Calculated properties

Formula & Symmetry & System & Theory & Remark & Result & experiment \\
\hline
HgGaSSe & P6$_3$mc, hexagonal & - & r2SCAN+D3(BJ) & - & average DOS within approximately ±0.2 eV of the Fermi level 0.382 states/eV per atom & - \\
Co$_3$Zn$_2$Sn & P$\bar{3}$m1, trigonal & - & DFT-PBEsol & - & average DOS within approximately ±0.2 eV of the Fermi level 0.466 states/eV per atom & - \\
Ti2W2Cu3 & P3m1 & - & DFT (LDA) & - & average DOS within approximately ±0.2 eV of the Fermi level 0.813 states/eV per atom & - \\
BaAu$_2$Si & R3m, rhombohedral & - & vdW-DF2 & - & average DOS within approximately ±0.2 eV of the Fermi level 0.554 states/eV per atom; ⟨v$_F$⟩ 4.972 10⁵ m/s & - \\
CsRbRhCl$_4$Br$_2$ & I$\bar{4}$m2, tetragonal & - & DFT (LDA) & - & average DOS within approximately ±0.2 eV of the Fermi level 0.953 states/eV per atom; electron spin polarization in an energy window around E$_F$ -52.40 %; largest single-site spin moment (m$_{max}$) 0.556 Bohr magnetons & - \\
Ta$_5$WCo$_4$ & P4/mmm, tetragonal & external pressure of 3 GPa & DFT-PBEsol & - & average DOS within approximately ±0.2 eV of the Fermi level 1.053 states/eV per atom & - \\
InAl4N2Sb3 & R3m & - & DFT-PBEsol & - & average DOS within approximately ±0.2 eV of the Fermi level 0.280 states/eV per atom & - \\
delafossite RhPdO$_2$ & - & under uniaxial strain of -2.4% in the [0001] direction, other dimensions fixed & DFT (r2SCAN) & - & average DOS within approximately ±0.2 eV of the Fermi level 0.136 states/eV per atom; elastic strain energy 10.78 meV per atom; tension-positive uniaxial stress -11.88 GPa & - \\
In3Ag2Co2Sb3 & P3m1 & at 8 GPa & AM05 & - & average DOS within approximately ±0.2 eV of the Fermi level 0.471 states/eV per atom & - \\
HgCu$_3$S$_3$Te & P3m1, trigonal & - & DFT-PBEsol & - & average DOS within approximately ±0.2 eV of the Fermi level 0.583 states/eV per atom; VRH shear modulus G 15.23 GPa; Young's modulus E in the Hill approximation 42.88 GPa; elastic tensor component C$_{11}$ 89.15 GPa; elastic tensor component C$_{12}$ 68.00 GPa; elastic tensor component C$_{13}$ 62.84 GPa & - \\
Y5Se4S & I4/mmm & on the lattice of La5Se4S & DFT (r2SCAN) & - & average DOS within approximately ±0.2 eV of the Fermi level 0.577 states/eV per atom & - \\
CrRuFeGa & F-43m & - & SCAN & - & average DOS within approximately ±0.2 eV of the Fermi level 0.782 states/eV per atom; ⟨v$_F$⟩ 1.897 10⁵ m/s; electron spin polarization in an energy window around E$_F$ -24.70 %; largest single-site spin moment (m$_{max}$) 2.291 Bohr magnetons & - \\
CdO & Pm-3m & - & DFT (r2SCAN) & - & average DOS within approximately ±0.2 eV of the Fermi level 0.285 states/eV per atom; ⟨v$_F$⟩ 1.462 10⁵ m/s & - \\
WSnS$_2$Se$_2$ & P$\bar{3}$m1, trigonal & - & r2SCAN+rVV10 & - & average DOS within approximately ±0.2 eV of the Fermi level 0.240 states/eV per atom & - \\
Cu$_4$ZnGa$_3$ & R$\bar{3}$m, rhombohedral & at the lattice parameters of Co$_4$ZnGa$_3$ & DFT-PBEsol & - & average DOS within approximately ±0.2 eV of the Fermi level 0.218 states/eV per atom & - \\
B19 TiPd & - & -2.4% [100] uniaxial strain & DFT (r2SCAN) & - & average DOS within approximately ±0.2 eV of the Fermi level 1.025 states/eV per atom; ⟨v$_F$⟩ 3.167 10⁵ m/s; elastic strain energy 4.317 meV per atom; tension-positive uniaxial stress -4.223 GPa & - \\
La$_2$Ni$_4$InSi$_3$ & P$\bar{4}$m2, tetragonal & - & DFT (LDA) & - & average DOS within approximately ±0.2 eV of the Fermi level 0.705 states/eV per atom & - \\
Ta$_3$RhFe$_2$Al$_3$ & P$\bar{6}$2m, hexagonal & - & r2SCAN+rVV10 & doubtful: the average over energy may be far from the value at the Fermi level itself, and can even change the other way & average DOS within approximately ±0.2 eV of the Fermi level 0.541 states/eV per atom & - \\
MnGa$_2$Al$_6$ & P$\bar{6}$2m, hexagonal & under uniaxial strain of +2% in the [0001] direction, other dimensions fixed & DFT (LDA) & doubtful & average DOS within approximately ±0.2 eV of the Fermi level 0.344 states/eV per atom & - \\
Ta & Im$\bar{3}$m, cubic & - & hybrid DFT (HSE06) & - & average DOS within approximately ±0.2 eV of the Fermi level 1.058 states/eV per atom; ⟨v$_F$⟩ 7.142 10⁵ m/s & - \\
V$_3$Co & Pm$\bar{3}$n, cubic & -2% (110) biaxial strain & r2SCAN+rVV10 & - & average DOS within approximately ±0.2 eV of the Fermi level 0.644 states/eV per atom; elastic strain energy 13.43 meV per atom; average of the two in-plane principal stresses (tension taken as positive) -9.077 GPa & - \\
Fe$_3$Sn & P6$_3$/mmc, hexagonal & parallel magnetic moments & AM05 & - & average DOS within approximately ±0.2 eV of the Fermi level 0.674 states/eV per atom; electron spin polarization in an energy window around E$_F$ -11.20 %; largest single-site spin moment (m$_{max}$) 2.207 Bohr magnetons & Fe3Sn (P63/mmc): ordered moment = 2.2 μB (for Fe, saturation magnetisation) \\
ThCu$_2$Sb$_2$ & P$\bar{3}$m1, trigonal & (0001) in-plane biaxial strain of +2.25%, no out-of-plane cell relaxation & DFT-PBEsol & - & average DOS within approximately ±0.2 eV of the Fermi level 0.173 states/eV per atom; elastic strain energy 15.12 meV per atom; average of the two in-plane principal stresses (tension taken as positive) 4.580 GPa & - \\
NiAl$_4$ & I4/m, tetragonal & +2.4% (001) biaxial strain & DFT (LDA) & - & average DOS within approximately ±0.2 eV of the Fermi level 0.418 states/eV per atom & - \\